Ti4Pd3Pt [Fmm2]
functional: DFT-r2SCAN
density: 9.472 g/cm³
mean distance to the nearest neighbour: 2.716 Å
lattice constant a: 5.553 Å
lattice constant b: 9.171 Å
lattice constant c: 9.718 Å
mean distance from Pt to its 12 nearest neighbours: 2.793 Å

BaSe₂ [#15]
functional: DFT-PBEsol
density: 5.123 g/cm³
mean distance to the nearest neighbour: 2.704 Å
lattice constant a: 9.565 Å
lattice constant b: 4.863 Å
lattice constant c: 9.236 Å
β of the conventional cell: 117.0 °
observed: density 4.94 g/cm³ (ThC2 type, X-ray diffraction), a = 9.82, b = 4.929, c = 9.335 Å (powder, Guinier X-ray diffraction, on the paper's own axes)